First-principles data

- Y2Mg3Si2 (space group C2/m): DFT-PBEsol energy of formation -0.5 eV/atom
- Ti3Cu4 (space group I4/mmm), +1.2% biaxial strain in the (001) plane: DFT-PBEsol density of states within about 0.2 eV of the Fermi level 0.531 states/eV per atom, spin polarisation near the Fermi level 3.04 %, largest spin moment on one atom 0.236 μB, energy relative to the unstrained cell 2.189 meV/atom; vs experiment: unstrained Ti3Cu4 (I4/mmm): ordered moment 0.17 μB (single crystal, for Ti, 5 K, single-crystal neutron diffraction)
- C$_{4}$H$_{4}$N$_{8}$ (space group P2$_{1}$/c), at 2 GPa: rVV10 calculated band gap 2.0 eV
- cubic perovskite LaFeO$_{3}$: DFT-PBEsol density of states within about 0.2 eV of the Fermi level 0.481 states/eV per atom, spin polarisation near the Fermi level -62.68 %, largest spin moment on one atom 2.247 μB; vs experiment: LaFeO3 (orthorhombic perovskite, Pnma): ordered moment 4.6 μB (for Fe)
- CaRuPb2O6 (space group R-3), R-3 order with 50% unlike pairs: HISS (remark: doubtful: it includes the strain energy of another functional's geometry) energy relative to the R-3 order with 57% unlike pairs 18.56 meV/atom
- SrSnCuSe$_{3}$ (space group P2$_{1}$/m): DFT-PBEsol energy of formation -0.8 eV/atom
- Ba$_{3}$PbO$_{5}$ (space group P$\bar{4}$3m): DFT (LDA) mean electron mass 0.39 m_e
- KSbSeTe (space group R3m): DFT-HSE06 (remark: doubtful) hole mass (harmonic mean over directions) 1.027 m_e
- ZnMoO4 (space group P2/c): WC volume 11 Å³/atom; vs experiment: ZnMoO4 (P-1): volume 14.27 Å³/atom (diffraction)
- RbVN$_{2}$ (space group Fd$\bar{3}$m): DFT-PBEsol volume 17 Å³/atom
- CsTaH$_{6}$ (space group R$\bar{3}$): DD-RSH-CAM calculated smallest direct gap 5.444 eV
- NaH$_{6}$PO$_{6}$ (space group P2$_{1}$2$_{1}$2$_{1}$): DFT-HSE06 calculated smallest direct gap 7.238 eV
- Ti$_{4}$VIn$_{3}$ (space group I4/mmm), +3% uniaxial strain along [100]: DFT-r2SCAN density of states within about 0.2 eV of the Fermi level 0.564 states/eV per atom, energy relative to the unstrained cell 4.912 meV/atom, uniaxial stress, positive in tension 3.130 GPa
- Na6CrS4 (space group P63mc): DFT-HSE06 calculated band gap 1.6 eV
- MgZn$_{4}$O$_{5}$ (space group Immm): DFT-r2SCAN volume 10 Å³/atom
- CdB$_{2}$O$_{4}$ (space group I4/m), on the lattice of MgB2O4: r²SCAN+D3(BJ) calculated band gap 3.6 eV
- C$_{2}$H$_{4}$N$_{2}$S$_{2}$ (space group P2$_{1}$/c), at 4 GPa: HSE06+D3(BJ) calculated band gap 3.1 eV
- CdHfF6 (space group P4/mmm): DFT-r2SCAN (remark: doubtful: the smearing may have much effect on the result) reflectance at 589 nm 3.066 %, refractive index at 589 nm 1.425, extinction coefficient at 589 nm 0.000
- Sb$_{2}$Ga$_{2}$Se$_{3}$Te$_{3}$ (space group P2/m), +5.4% shear strain between [010] and [100]: DFT (LDA) density of states within about 0.2 eV of the Fermi level 0.347 states/eV per atom
- LaHgSbS (space group R-3m), -2.4% biaxial strain in the (0001) plane: DFT-HSE06 calculated band gap 0.2 eV
- Sn$_{2}$SeTe, two-dimensional structure, on the lattice of Ge2SeTe: rMS-RPBEl work function 3.1 eV
- Pd$_{6}$Si (space group P4/mmm), at 6 GPa: PET-OMat-S (machine-learned potential) volume 15 Å³/atom
- C$_{4}$H$_{10}$N$_{12}$O$_{8}$ (space group C2/c), at 3 GPa: r²SCAN+D4 volume 9 Å³/atom; vs experiment: C4H10N12O8 (C2/c) at ambient pressure: volume 10.27 Å³/atom (296 K, diffraction)
- Ru$_{5}$CoAl$_{4}$ (space group P4/mmm): PET-OMat-S (machine-learned potential) energy of formation -0.4 eV/atom
- HfRhP (space group Pnma), +1.5% biaxial strain in the (001) plane: DFT-HSE06 energy relative to the unstrained cell 8.033 meV/atom, mean in-plane stress, positive in tension 5.644 GPa
- Ca2ScTaO6 (space group Fm-3m): DFT-PBEsol (remark: doubtful: two programs disagree under PBEsol) calculated smallest direct gap 3.188 eV
- ZnB2C8N8 (space group P-3m1): HSE06+BSE binding energy of the lowest direct exciton 2.541 eV, energy of the lowest bright exciton 5.648 eV, refractive index at 589 nm with excitons 1.633
- C$_{24}$H$_{10}$F$_{24}$N$_{10}$Co$_{2}$ (space group P$\bar{1}$): r²SCAN+rVV10 lowest optical phonon at the zone centre (negative if imaginary) 30.47 cm⁻¹
- Fe3CoMnNi (space group P4mm), -1.6% biaxial strain in the (001) plane: PBEsol+DMFT calculated band gap 0.0 eV
- SrRh$_{2}$S$_{6}$ (space group P$\bar{3}$1m): DFT-r2SCAN density of states within about 0.2 eV of the Fermi level 0.414 states/eV per atom
- CsSnI2Br (space group Pmmm): DFT-r2SCAN density 4.391 g/cm³, mean distance to the nearest neighbour 3.268 Å, lattice constant a 4.577 Å, lattice constant b 5.755 Å, lattice constant c 8.403 Å, mean distance from the Sn site to its 6 nearest neighbours 3.100 Å
- InSiTe3, sheet, -1.5% biaxial strain in its plane: DFT-HSE06 mean electron mass 0.34 m_e